{"compound": "Ru5Rh3Pt2", "space_group": "P3m1", "system": "Cu dopant on a Rh site (CuRh) (site 3 of 3), doped with 16.7% copper", "method": "r2SCAN", "unit cell dimension a [angstrom]": 2.716, "cell length c [angstrom]": 21.73, "average distance from the dopant site to its 12 nearest neighbors [angstrom]": 2.680, "relative change in mean atomic volume [%]": -0.576}
{"compound": "ZrVSe4", "space_group": "P21", "system": "(001) surface plane, film thickness 13.1 Å", "method": "HSE06", "D(E) averaged from about 0.2 eV below to about 0.2 eV above E_F [states/eV per atom]": 0.085, "spin polarisation of the electronic states near the Fermi level [%]": 24.10, "largest atomic spin magnetic moment [μB]": 1.613}
{"compound": "Ba2SrPd4Bi3", "space_group": "C222", "system": "Cd dopant on a Bi site (CdBi) (5-fold site), 1 of 9 replaced", "method": "PBEsol", "substitution energy [eV]": 0.8}
{"compound": "In8P3As5", "space_group": "P3m1", "method": "r2SCAN", "unit cell dimension a [angstrom]": 4.257, "cell length c [angstrom]": 27.98}
{"compound": "Zr6Pb2O", "space_group": "P4/mnc", "system": "neutral Zr monovacancy (VZr) (site 1 of 2), 36-atom host supercell", "method": "BEEF-vdW", "D(E) averaged from about 0.4 eV below to about 0.4 eV above E_F [states/eV per atom]": 0.813}
{"compound": "Ca2MgAu", "space_group": "P4/mmm", "system": "neutral Mg vacancy, 32-atom cell", "method": "PBEsol", "D(E) averaged from about 0.4 eV below to about 0.4 eV above E_F [states/eV per atom]": 0.700}
{"compound": "InGaAl3Sb5", "space_group": "Cm", "system": "Sn substituting for Sb (next to 3 Al and 1 In), 10% Sn", "method": "r2SCAN", "unit cell dimension a [angstrom]": 22.96, "unit-cell parameter b [angstrom]": 4.422, "cell length c [angstrom]": 6.230, "average distance from the dopant site to its 4 nearest neighbors [angstrom]": 2.684, "relative change in mean atomic volume [%]": 0.064}
{"compound": "B4N3P", "space_group": "Amm2", "system": "neutral P-on-B antisite (PB) (next to 2 N), 64-atom supercell, referenced to the pure elements", "method": "HSE06", "remark": "doubtful: it includes the strain energy of another functional's geometry", "defect formation energy [eV]": 6.4}
{"compound": "AlB2N3", "space_group": "Pm", "system": "C dopant on a N site (CN) (site 4 of 6), 1 of 36 replaced", "method": "HSE06", "remark": "doubtful: it includes the strain energy of another functional's geometry", "substitution energy [eV]": 3.7}
{"compound": "SrMgZn2Ge2", "space_group": "P-3m1", "method": "HSE06", "D(E) averaged from about 0.2 eV below to about 0.2 eV above E_F [states/eV per atom]": 0.099}
{"compound": "CeCoC2", "space_group": "Cc", "system": "(010) surface plane, film thickness 7.8 Å", "method": "r2SCAN", "workfunction [eV]": 3.0}
{"compound": "Zr2NiS4", "space_group": "Cm", "system": "(010) surface plane, film thickness 9.1 Å", "method": "r2SCAN+rVV10", "ionization potential [eV]": 4.8}
{"compound": "lithium cyanide (LiCN)", "space_group": "Pnma", "expt.": "volume 17.69 Å³/atom (diffraction)", "method": "PBEsol", "mean atomic volume [A^3/atom]": 17}
{"compound": "RaPo3", "space_group": "P4/mbm", "system": "(100) surface, 4.1 Å film", "method": "PBEsol", "surface energy per unit area [J m-2]": 0.4}
{"compound": "BaSrTi2Sn4O12", "space_group": "I4mm", "method": "PBEsol", "remark": "doubtful: the cell and its end members may not have kept one structure", "mixing energy relative to BaTiSn2O6 and SrTiSn2O6 in the P4mm structure [meV atom⁻¹]": 1.547}
{"compound": "Li3ClI2", "space_group": "Imm2", "system": "Te dopant on an I site (TeI), 1 of 10 replaced", "method": "PBEsol", "total spin magnetic moment of the cell [μB]": 1, "largest atomic spin magnetic moment [μB]": 0.422}